Si₂GeS₆ [Fdd2, #43]
functional: DD-RSH-CAM
calculated bandgap: 4.8 eV

SrAgZn [P4/nmm, #129]
functional: PET-MAD-S 1.6 (machine-learned potential)
remark: without LO-TO splitting
highest optical phonon frequency at Γ: 142 cm^-1

CoNiAgIr [Pmm2, #25]
functional: MS-PBEl
V/N: 14 A^3/atom

MgCd3Te4 [C2/m]
functional: DFT-r2SCAN
remark: doubtful: the cells may differ in a second way, such as a distortion that only some of them made, so their differences needn't come from the stated change
density of states within about 0.2 eV of the Fermi energy: 0.103 states/eV per atom

GdPdZn₂Al [Imm2, #44]
functional: HSEsol
remark: without LO-TO splitting
highest optical phonon frequency at Γ: 274 cm^-1

ordered Sc₀.₇₅In₀.₂₅N [Cmmm, #65], +4.5% biaxial (001) strain at constant perpendicular cell length
functional: TASK
calculated bandgap: 1.4 eV

RbK4AuBi2 [R-3m]
functional: DFT-r2SCAN
frequency of the lowest Γ-point optical mode (negative values denote imaginary frequencies): 27.81 cm^-1

Be3CdS2Se2 [R3m]
functional: DFT-HSE06
me*: 0.38 m_e

zircon-type GdAsO₄, +2.25% shear deformation between [110] and [001]
functional: PET-OMat-S (machine-learned potential)
strain-induced change in total energy: 1.153 meV/atom
shear stress component: 1.164 GPa

Mg2Si [Fm-3m]
functional: DFT-PBEsol
frequency of the lowest Γ-point optical mode (negative values denote imaginary frequencies): 260.8 cm^-1
average lattice thermal conductivity at 300 K: 11.06 W/(m K)
directionally averaged lattice thermal conductivity at 300 K without isotope scattering: 11.78 W/(m K)
measured: thermal conductivity = 7.9 W/(m K) (antifluorite, lattice part)

3R-MoSe₂
functional: r2SCAN+rVV10
calculated bandgap: 1.0 eV
measured: MoSe2 (3-layer polytype, R3m): optical gap = 1.4 eV (nanostructure, 2 layers, 4 K, photoluminescence)

D022 TaAl₃, +2% biaxial (001) strain at constant perpendicular cell length
functional: EAM (force field)
remark: without LO-TO splitting
highest optical phonon frequency at Γ: 250 cm^-1

BaLaAgS₃ [Cmcm, #63], +1.5% uniaxial deformation along [001]
functional: DD-RSH-CAM
calculated lowest direct band-gap energy E_dir: 3.465 eV

CoNi₃Mn₂ [P2/m, #10], at the lattice parameters of CoNi₃Al₂
functional: DFT-r2SCAN
net magnetic moment μ: 1.9 μB/atom

ZrAs2O6F2 [P-3m1]
functional: r2SCAN+D3(BJ)
remark: without LO-TO splitting
highest optical phonon frequency at Γ: 1021 cm^-1

Sc₂RuPt [P4/mmm, #123]
functional: AM05
density of states within about 0.2 eV of the Fermi energy: 0.255 states/eV per atom

Ga₃Al₂P₂Bi₃ [R3m, #160]
functional: DFT-r2SCAN
remark: without LO-TO splitting
highest optical phonon frequency at Γ: 406 cm^-1

La₂AgCu [Amm2, #38]
functional: MS1
V/N: 27 A^3/atom

Na₂LiAsSe₄ [I-4, #82]
functional: PET-OMat-S (machine-learned potential)
V/N: 26 A^3/atom

CaPdO₃ [P6₃22, #182]
functional: DFT-r2SCAN
remark: doubtful
me*: 2.12 m_e

Ca₂LaTaO₆ [C2/m, #12]
functional: DFT-r2SCAN
V/N: 14 A^3/atom

SiGe5 [P63mc]
functional: DFT-PBEsol
frequency of the lowest Γ-point optical mode (negative values denote imaginary frequencies): 39.36 cm^-1
average lattice thermal conductivity at 300 K: 35.89 W/(m K)
κ_lat ⊥ c at 300 K: 41.62 W/(m K)
κL along the c axis at 300 K: 24.44 W/(m K)
directionally averaged lattice thermal conductivity at 300 K without isotope scattering: 40.49 W/(m K)

MgCdZn3S5 [R3m], +2% biaxial strain in the (0001) plane
functional: HLE17
calculated bandgap: 2.8 eV

HfIn₂Ga [I-4m2, #119]
functional: DFT-PBEsol
V/N: 20 A^3/atom